First-principles data

Calculations on KSrHgSb (space group F-43m) with r2SCAN yield a hole eff. mass (directional harmonic avg.) of 0.338 m₀. With PBEsol, we obtain for Zr2CO (space group R3m) a lowest optical-branch frequency at the BZ center (negative for an imaginary mode) of 169.6 cm^-1, a basal-plane ρe-ph at 300 K of 22.75 uOhm cm, a phonon resistivity ρph parallel to c at T = 300 K of 57.36 uOhm cm, an electron-phonon coupling constant λ of 0.237 and a mean free path le of conduction electrons at 300 K of 12.31 nm. With PET-MAD-S 1.6 (machine-learned potential), we obtain for Au2KP2 (space group I4/mmm) a mean atomic volume of 20.0 Å^3/atom. Calculations on Al3RhSc3Si2 (space group P-62m) with LDA (VWN) yield a N(E) within ~0.2 eV of EF of 0.351 states/eV per atom. Calculations on GaB2As3 (space group P3m1) (at the lattice parameters of GaB2P3) with r2SCAN (remark: without LO-TO splitting) yield a highest-frequency Γ mode without LO–TO splitting of 768 cm^-1. With PET-MAD-S 1.6+D3(BJ) (machine-learned potential), we obtain for AlYLu2O6 (space group R-3) an incompressibility of 145 GPa. With rVV10, we obtain for LiO2Cl (space group Cmcm) (under 3 GPa pressure) a mean atomic volume of 12.6 Å^3/atom. Measurements on LiO2Cl (P42/ncm) at ambient pressure find a volume of 14.35 Å³/atom (293 K, diffraction). With PBEsol, we obtain for strontium orthostannate (space group Cmce) a ΔEf of -2.48 eV/atom. With r2SCAN+SOC, we obtain for HfPtGe (space group P63mc) (remark: doubtful: it includes the strain energy of another functional's geometry) a total-energy difference E − E_F-43m of 128.7 meV/atom. With MS-B86bl, we obtain for SnNi4Zr (space group F-43m) a N(E) within ~0.2 eV of EF of 0.841 states/eV per atom. With LDA, we obtain for BiCa2Br (space group R-3m) (uniaxial strain ε = +2% along [0001]) an E(ε) − E(0) of 1.156 meV/atom and a stress along the uniaxial loading direction (positive for tension) of 0.619 GPa. Calculations on PbClI (space group P3m1) (on the lattice of CaClI) with rVV10 yield a lowest optical-branch frequency at the BZ center (negative for an imaginary mode) of 73.06 cm^-1. Calculations on AgAuRb2Se2 (space group C2/m) with PBEsol yield a hole eff. mass (directional harmonic avg.) of 0.392 m₀, a G_Hill of 5.74 GPa, an aggregate Young's modulus Y (VRH) of 15.28 GPa, a Poisson's ratio (Voigt–Reuss–Hill average) of 0.332 and a polycrystalline longitudinal sound velocity of 2.140 km s⁻¹. Calculations on Sr2Ag2Al (space group Immm) with HSE06 yield a ΔEf of -0.27 eV/atom. Calculations on ZnRhTi (space group P4mm) with r2SCAN yield a room-temperature resistivity of 55.2 uOhm cm. With PBEsol, we obtain for Ti6Ta3ZrHf2 (space group Cmmm) an incompressibility of 123 GPa. Calculations on MgPbBaO2Br2 (space group Cm) with LDA yield a theoretical Eg^dir of 2.638 eV. With r2SCAN, we obtain for Sc2SnN (space group Immm) (remark: without LO-TO splitting) a highest-frequency Γ mode without LO–TO splitting of 530 cm^-1. With HSE06+D3(BJ), we obtain for SbSeCl (space group C2/m) a theoretical Eg of 1.13 eV. With PBEsol, we obtain for ordered Si0.5Ge0.1Sn0.4 (space group I-4m2) (under 4 GPa pressure) (remark: without LO-TO splitting) a highest-frequency Γ mode without LO–TO splitting of 380 cm^-1. Calculations on HgZn8 (space group I4/mmm) with HSE06 yield a theoretical Eg of 0.00 eV. With GFN1-xTB (tight binding), we obtain for Al2B5N6P (space group R3m) (+1.5% biaxial strain parallel to (0001)) a mean atomic volume of 8.5 Å^3/atom. Calculations on CdP2 (space group Pna21) (+1.2% biaxial strain in the (001) plane) with HSE06 yield a theoretical Eg of 2.11 eV. Experiment gives unstrained CdP2 (phase not stated) a band gap of 2.02 eV. With M06-2X, we obtain for Zn6S2SeTe3 (space group P3m1) a theoretical Eg^dir of 3.833 eV. Calculations on AlAu2Ti (space group P63/mmc) with PET-OMat-S (machine-learned potential) yield an elastic stiffness coefficient c44 of 41.57 GPa, a Poisson's ratio (Voigt–Reuss–Hill average) of 0.348, a polycrystalline longitudinal sound velocity of 4.184 km s⁻¹, a transverse acoustic velocity vT in polycrystalline form of 2.019 km s⁻¹ and an elastic Debye temperature θD of 259.8 K. Calculations on MgCd3Se4 (space group Cm) with PBEsol yield a mean atomic volume of 27.7 Å^3/atom. With SevenNet-l3i5 (machine-learned potential), we obtain for Ga2AlZr (space group P4/mmm) a lowest optical-branch frequency at the BZ center (negative for an imaginary mode) of 82.68 cm^-1. With r2SCAN, we obtain for Ca2AuAg (space group P4/mmm) a mean atomic volume of 24.1 Å^3/atom. With M08-SO, we obtain for Pb2CoI6 (space group C2/m) a largest on-site spin moment of 2.677 μB. With HSE06+D3(BJ), we obtain for N2S3O2 (space group C2/c) (under 6 GPa pressure) a lowest optical-branch frequency at the BZ center (negative for an imaginary mode) of 58.40 cm^-1. With HSE06, we obtain for BiVO4 (space group I41/amd) (on the lattice of YVO4) a theoretical Eg^dir of 3.299 eV. With r2SCAN+SOC, we obtain for Pt2Rh2VTi3 (space group Fmmm) (remark: not the ground state; doubtful: it includes the strain energy of another functional's geometry) an excess enthalpy over a mechanical mixture of P4/mmm V2RhPt and P4/mmm Ti2RhPt of 20.38 meV/atom.